Computed values

* GeSSe (space group P2₁/c), freestanding sheet, 2L: rev-vdW-DF2 calculated smallest valence-to-conduction band gap at the same k-point 1.846 eV
* MgLa2ZrO6 (space group P21/c): HSE calculated smallest valence-to-conduction band gap at the same k-point 5.976 eV
* Ta-Tc-Ir-Al compound TaTcIrAl (space group F4̄3m): HSE (remark: doubtful) calculated smallest valence-to-conduction band gap at the same k-point 1.032 eV
* AuBiO₂ (gold bismuth oxide), film, in (001) orientation,, about 12 Å thick, orientation given in the ordered crystal's axes, with antimony in place of the outermost bismuth: HSE calculated smallest valence-to-conduction band gap at the same k-point 2.726 eV
* CsZnInP2 (space group C2/m), (010) surface, 4.2 Å film: HISS calculated smallest valence-to-conduction band gap at the same k-point 2.318 eV
* TlTaSe₃ (thallium tantalum selenide) (space group Pnma), (0 1 0) facet, 5.4 Å thick layer: HSE12 calculated smallest valence-to-conduction band gap at the same k-point 2.003 eV
* PdNaO₆I (space group P312), (112̄0) facet, 7.7 Å thick layer: r²SCAN calculated smallest valence-to-conduction band gap at the same k-point 0.243 eV
* Zn₂MgSSe₂ (space group P3m1): GGA-PBEsol calculated smallest valence-to-conduction band gap at the same k-point 1.415 eV
* NaAgIn₂Te₄ (sodium silver indium telluride) (space group I4̄2m), (1 0 0) facet, 6.4 Å thick layer: HSE calculated smallest valence-to-conduction band gap at the same k-point 1.639 eV
* Ba₄SiGe (space group R3̄m): HISS+SOC calculated smallest valence-to-conduction band gap at the same k-point 0.436 eV
* Rb₂CdSnTe₄ (rubidium cadmium tin telluride) (space group I4̄2m), (1 0 0) facet, 13.1 Å thick layer: HISS calculated smallest valence-to-conduction band gap at the same k-point 2.173 eV
* RhNbO4, (001) film, about 13 Å thick (on the ordered crystal's own axes): r²SCAN calculated smallest valence-to-conduction band gap at the same k-point 0.883 eV
* CsInBr₃ (cesium indium bromide) (space group Fm3̄m): HISS calculated smallest valence-to-conduction band gap at the same k-point 2.559 eV
* Rb2TiCl4Br2 (space group I4/mmm), (100) surface, 3.6 Å film: GW (G0W0@r²SCAN) calculated smallest valence-to-conduction band gap at the same k-point 6.033 eV
* InGa₄As₅ (indium gallium arsenide) (space group I4̄m2): GGA-PBEsol (remark: doubtful: the gap is so narrow that the bands may be crossed or inverted) calculated smallest valence-to-conduction band gap at the same k-point 0.141 eV [expt.: Ga0.8In0.2As (alloy, F-43m): band gap 1.13 eV (film, 300 K, direct, epitaxial single crystal on (100) GaAs, n = 1e17 to 1e18 cm-3, electroreflectance)]
* In5P2AsSb2 (space group Imm2): HISS calculated smallest valence-to-conduction band gap at the same k-point 0.464 eV, hole eff. mass (directional harmonic avg.) 0.272 m_0
* LiN₃ (lithium nitride) (space group R3̄m): WC calculated smallest valence-to-conduction band gap at the same k-point 4.140 eV
* CsCNSe (space group Pnma), (1 0 0) facet, 8.1 Å thick layer: HSE calculated smallest valence-to-conduction band gap at the same k-point 4.719 eV
* Hf₃SnS₈ (hafnium tin sulfide) (space group P2/m), freestanding sheet, 2L: rev-vdW-DF2 calculated smallest valence-to-conduction band gap at the same k-point 1.394 eV
* AlGa₄N₂As₃ (space group R3m), (112̄0) facet, 7.3 Å thick layer: HISS calculated smallest valence-to-conduction band gap at the same k-point 2.160 eV
* SrTiN₂ (strontium titanium nitride), film, in (100) orientation,, roughly 10 Å in thickness, outermost Ti sites occupied by Zr: HISS+SOC calculated smallest valence-to-conduction band gap at the same k-point 2.448 eV
* Zn₃Mg₂STe₄ (space group R3m): HSEsol calculated smallest valence-to-conduction band gap at the same k-point 1.994 eV
* HgZn2Se3 (space group Cc): r²SCAN+rVV10 calculated smallest valence-to-conduction band gap at the same k-point 0.794 eV
* SnAgBaNaSe₄ (space group I4̄), (1 0 0) facet, 3.7 Å thick layer: r²SCAN calculated smallest valence-to-conduction band gap at the same k-point 2.281 eV
* Ga2SeS (space group P-3m1), sheet, 1 layer: HSE06@PBE calculated smallest valence-to-conduction band gap at the same k-point 3.281 eV
* SrCuSF (space group P4/nmm): HSE calculated smallest valence-to-conduction band gap at the same k-point 2.804 eV [expt.: band gap 3.1 eV]
* La-Au-In compound LaAuIn (space group Pnma), (0 1 0) facet, 9.6 Å thick layer: HSE (remark: doubtful: the gap is so narrow that the bands may be crossed or inverted) calculated smallest valence-to-conduction band gap at the same k-point 0.097 eV
* CuBiO₃ (copper bismuth oxide) (space group P2₁/c), (0 0 1) facet, 12.6 Å thick layer: HSE calculated smallest valence-to-conduction band gap at the same k-point 2.008 eV
* Ba-Cu-Bi compound BaCuBi (space group I4₁md), (1 1 0) facet, 10.0 Å thick layer: HSE calculated smallest valence-to-conduction band gap at the same k-point 0.786 eV
* orthorhombic perovskite InBiO₃ (space group Pna2₁), (0 1 0) facet, 5.6 Å thick layer: r²SCAN calculated smallest valence-to-conduction band gap at the same k-point 3.224 eV
* Ca₂In₂S₅ (calcium indium sulfide) (space group P3̄m1), freestanding sheet, 2L: rSCAN calculated smallest valence-to-conduction band gap at the same k-point 1.169 eV
* SnGeSSe (space group P2₁/m), freestanding sheet, 2L: r²SCAN+rVV10 calculated smallest valence-to-conduction band gap at the same k-point 1.368 eV